Simulation summary

Rb$_2$P$_3$ (space group Fmmm) / GGA-PBE / calculated band gap 0.75 eV
TaLiSiO$_5$ (space group C2/c) / r²SCAN / volume 11.9 Å³/atom; vs observed: TaLiSiO5 (P21/c): volume 11.91 Å³/atom (diffraction)
Nb2CP (space group P63/mmc) / GGA-PBE / net magnetic moment 0.00 μB/atom
magnesium nitride chloride (Mg$_2$NCl) (space group R$\bar{3}$m) / HSE / calculated band gap 3.67 eV